Calculated properties

Compound & Symmetry & Functional & Volume [Å³ per atom] & experimental value \\
\hline
TiMo2W3PtAl & P1 & r2SCAN-L & 15.7 & - \\
BeCd4SeS4 & P1 & PET-OMAD-S+D3(BJ) (machine-learned potential) & 22.0 & - \\
ZnO & Pbca & MACE-MPA-0 (machine-learned potential) & 13.0 & ZnO (P63mc): volume = 11.90 Å³/atom (298 K, diffraction) \\
Na3Li2RuO4 & C2 & DFT (r2SCAN) & 12.9 & - \\